Computed values

With PBE, we obtain for dicopper antimonide (Cu$_2$Sb) in P4/nmm ((001) biaxial strain, ε$_∥$ = +1.5%, ε$_⊥$ = 0) a mean distance to the nearest neighbour of 2.635 Å, a shortest distance from Sb to its first shell of neighbours of 2.694 Å and a longest distance from Sb to its first shell of neighbours of 2.903 Å.
With PBE, we obtain for W$_2$NaS$_4$ in P2/m a density of 6.286 g/cm³, a mean distance to the nearest neighbour of 2.506 Å, a lattice constant a of 5.598 Å, a lattice constant b of 3.267 Å, a lattice constant c of 7.495 Å and a β of the conventional cell of 90.12 °.
With PBE+D3(BJ), we obtain for ZrHf$_2$SSe$_5$ in P3m1 (remark: doubtful: the gap is so narrow that the bands may be inverted) a mean electron effective mass of 0.49 electron masses.
Calculations on Ni$_2$CoSi$_6$ in Immm (under biaxial strain of +0.75% in the (001) plane) with CHGNet 0.3.0 (machine-learned potential) yield a volume of 13.2 Å³ per atom.
In the lab, unstrained TaMoN (P4/nmm) shows a = 3.081, c = 7.8 Å (diffraction). With PBE, we obtain for TaMoN in P4/nmm (+0.8% uniaxial strain along [100]) a lattice constant c of 7.825 Å, a density of 12.82 g/cm³, a mean distance to the nearest neighbour of 2.193 Å, a shortest distance from N to its first shell of neighbours of 2.181 Å, a longest distance from N to its first shell of neighbours of 2.267 Å and a mean transverse strain of -0.221 %.
Calculations on CrGdGe$_3$ in P6$_3$/mmc with PBE+U yield a formation energy of -0.35 eV per atom.
With PBE, we obtain for B$_2$NP in P3m1 ((11$\bar{2}$0) biaxial strain, ε$_∥$ = +2%, ε$_⊥$ = 0) a lowest optical phonon at the zone centre (negative if imaginary) of 281.4 cm⁻¹.
Calculations on AlKTe$_2$ in P3m1 with SevenNet-0 (machine-learned potential) yield a bulk modulus of 18 GPa.
Calculations on Zr3Ge3N8 in C2 with r²SCAN yield a hole mass (harmonic mean over directions) of 1.049 m_e.
Experimentally, unstrained MnBi (low-temperature phase, P63/mmc) has a saturation moment per atom of 1.98 μB. Calculations on manganese bismuth (MnBi) in P6$_3$/mmc (under biaxial strain of +1.2% in the (0001) plane) with rVV10 yield a net magnetic moment of 1.73 μB per atom.
With PBE+D3(BJ), we obtain for Mo$_3$WS$_7$Se in P3m1 (-1.5% [1$\bar{1}$00] uniaxial strain) a lattice constant a of 3.132 Å, a lattice constant c of 24.38 Å, a density of 6.157 g/cm³, a mean distance to the nearest neighbour of 2.400 Å, a shortest distance from S to its first shell of neighbours of 2.383 Å and a longest distance from S to its first shell of neighbours of 2.410 Å.
With RPBE, we obtain for AlNbTiC in P$\bar{6}$m2 (+3% [0001] uniaxial strain) a density of states within about 0.2 eV of the Fermi level of 0.345 states/eV per atom.
With HSE06@PBE, we obtain for MgSnO2 in P21/m a calculated smallest direct gap of 3.171 eV.
With r²SCAN, we obtain for AlNb in Cmmm a density of states within about 0.2 eV of the Fermi level of 0.400 states/eV per atom, a mean Fermi velocity of 6.010 10⁵ m/s, a shear modulus (Hill average) of 72.97 GPa, a Young's modulus (Hill average) of 189.1 GPa, a Poisson's ratio (Hill average) of 0.295 and a longitudinal speed of sound in a polycrystal of 6.484 km/s.
Calculations on Rh$_4$PdNiS$_8$ in F$\bar{4}$3m with PBE yield a lattice constant a of 9.846 Å, a density of 5.798 g/cm³, a mean distance to the nearest neighbour of 2.304 Å, a shortest distance from Rh to its first shell of neighbours of 2.366 Å and a longest distance from Rh to its first shell of neighbours of 2.395 Å.
With PBEsol, we obtain for ZnB2CSi in Pmn21, No. 31 a density of states within about 0.2 eV of the Fermi level of 0.112 states/eV per atom.
With HSE06, we obtain for CrAgCs$_2$Cl$_6$ in P$\bar{3}$m1 (under uniaxial strain of +2% in the [11$\bar{2}$0] direction, other dimensions fixed) a calculated band gap of 3.09 eV.
When Si (Fd-3m) is measured, the electron mass is 0.26 mₑ (a conductivity mass). Calculations on silicon (Si) in I$\bar{4}$3m with PBE yield a mean electron effective mass of 0.65 electron masses.
With LAK, we obtain for Mn3SeO6 in R3 a largest spin moment on one atom of 4.482 μB.
With r²SCAN, we obtain for orthorhombic zinc silicon nitride a mean electron effective mass of 0.34 electron masses.
Measurements on unstrained MgAgSb (I-4c2) find a volume of 22.27 Å³/atom (diffraction). Calculations on magnesium silver antimonide (MgAgSb) in F$\bar{4}$3m (under biaxial strain of -1.2% in the (001) plane) with MACE-MPA-0 (machine-learned potential) yield a volume of 23.6 Å³ per atom.
Calculations on Ba2Mn2Sb3Bi in I4mm (-1.5% biaxial strain in the (001) plane) with PBE yield a net magnetic moment of 0.00 μB per atom.
Calculations on InAlO3 in R32 with optB88-vdW yield a mean electron effective mass of 0.24 electron masses.
With PBEsol, we obtain for InSc$_2$YN$_4$ in I$\bar{4}$m2 (-3% [001] uniaxial strain) a mean transverse strain of 0.826 %.